Simulation summary

Q: What does G0W0 from r2SCAN give for tetragonal Sm₂Ti₂O₅S₂ (I4/mmm, tetragonal) (on the r2SCAN structure) (remark: 4f levels left out)?
A: The computed energy gap is 2.36 eV.
In the lab, it shows a band gap of 2.0 eV.

Task: estimate the GW (G0W0 from r2SCAN) result for monoclinic AgZnInTe₃ (Cm, monoclinic).
Answer: computed energy gap 1.21 eV

Task: estimate the GW (G0W0 from r2SCAN) result for tetragonal Sr₂Cu₂ZnO₂S₂ (I4/mmm, tetragonal).
Answer: computed energy gap 2.55 eV
In the lab, Sr2Cu2ZnO2S2 (I4/mmm) shows a band gap of 2.5 eV.

Q: What does G0W0 from r2SCAN give for LaVO4 (P21/c) (on the r2SCAN structure)?
A: The computed energy gap is 5.49 eV.
Experimentally, it has a band gap of 3.5 eV (monoclinic monazite, powder).

Task: estimate the HSE06 result for orthorhombic Cu₃GeF₈ (C222, orthorhombic).
Answer: computed energy gap 0.19 eV

Task: estimate the HSE06 result for orthorhombic Li₂CoFeO₄ (Imma, orthorhombic).
Answer: computed energy gap 2.91 eV

Q: What does HSE06 give for orthorhombic Ca₅P₃ (Pnma, orthorhombic)?
A: The computed energy gap is 1.03 eV.

Q: What does HSE06 give for rhombohedral Ce₂H₄S (R-3m, rhombohedral)?
A: The computed energy gap is 2.68 eV.

Task: estimate the HSE06 result for rhombohedral La₆PaO₁₂ (R-3, rhombohedral).
Answer: computed energy gap 0.14 eV

Q: What does HSE06 give for triclinic TlNp₂Br₈ (P-1, triclinic)?
A: The computed energy gap is 0.89 eV.

Task: estimate the G0W0 from HSE06 result for chalcopyrite AgGaSe₂ (I-42d, tetragonal) (on the r2SCAN structure).
Answer: computed energy gap 1.89 eV
When AgGaSe2 (I-42d) is measured, the band gap is 1.83 eV (chalcopyrite, 300 K).

Task: estimate the r2SCAN result for monoclinic La₃AuC (C2/m, monoclinic).
Answer: computed energy gap 0.00 eV

Task: estimate the HSE06 result for Cs4NaCe3Se8 (R-3m).
Answer: computed energy gap 1.47 eV

Task: estimate the HSE06 result for zircon-type EuAsO₄.
Answer: computed energy gap 3.56 eV

Q: What does GW (G0W0 from r2SCAN) give for rhombohedral Lu₃AlO₆ (R-3, rhombohedral)?
A: The computed energy gap is 6.88 eV.

Q: What does GW (G0W0 from r2SCAN) give for tetragonal Cu₂HgO₄ (I4₁/a, tetragonal)?
A: The computed energy gap is 0.96 eV.

Task: estimate the HSE06 result for BiGaV2S6 (P21/m).
Answer: computed energy gap 1.67 eV

Task: estimate the GW (G0W0 from r2SCAN) result for delafossite CuScO₂ (R-3m, rhombohedral).
Answer: computed energy gap 3.84 eV
Measurements on CuScO2 (R-3m) find an optical gap of 3.88 eV (3-layer polytype, powder, UV-vis absorption spectra).

Q: What does HSE06 give for tetragonal SrRhO₃ (I4/mcm, tetragonal)?
A: The computed energy gap is 0.44 eV.

Task: estimate the HSE06 result for monoclinic Ag₂PtO₄ (C2/m, monoclinic).
Answer: computed energy gap 0.22 eV

Q: What does HSE06 give for K2Ce2InS6 (C2/m)?
A: The computed energy gap is 1.48 eV.

Task: estimate the HSE06 result for trigonal ZnMnAsO₆ (P-31c, trigonal).
Answer: computed energy gap 0.20 eV

Task: estimate the GW (G0W0 from r2SCAN) result for chalcopyrite AgInS₂.
Answer: computed energy gap 1.71 eV
As measured, it has a band gap of 1.87 eV (chalcopyrite, 300 K).

Task: estimate the HSE06 result for Cs3Ge2H4 (C2/c).
Answer: computed energy gap 0.09 eV

Task: estimate the G0W0 from r2SCAN, plus r2SCAN's shift by spin-orbit coupling result for tetragonal LaOBr (P4/nmm, tetragonal) (on the r2SCAN structure).
Answer: computed energy gap 6.06 eV
As measured, it has a band gap of 5.35 eV (powder, diffuse reflectance).

Task: estimate the HSE06 result for monoclinic Tl₃Mg₂NpSe₆ (C2/m, monoclinic).
Answer: computed energy gap 0.38 eV

Task: estimate the HSE06 result for triclinic FrVS₃ (P-1, triclinic).
Answer: computed energy gap 1.61 eV

Q: What does r2SCAN give for tetragonal BiCu₂NpO₂S₂ (P4mm, tetragonal)?
A: The computed energy gap is 0.16 eV.

Task: estimate the G0W0 from HSE06 result for RuSe2 (Pa-3) (on the r2SCAN structure).
Answer: computed energy gap 1.06 eV
Measurements on it find a band gap of 0.9 eV.

Task: estimate the GW (G0W0 from r2SCAN) result for hexagonal Zn₄InGaO₇ (P6₃/mmc, hexagonal).
Answer: computed energy gap 3.38 eV
When Zn4InGaO7 (amorphous) is measured, the optical gap is 2.85 eV (298 K, nominal target composition, film Zn content differs, Tauc plot).

Q: What does HSE06 give for Ba5Si2Sb (I4/mcm)?
A: The computed energy gap is 0.00 eV.

Q: What does GW (G0W0 from r2SCAN) give for Zn2SnGeN4 (Pmn21)?
A: The computed energy gap is 2.14 eV.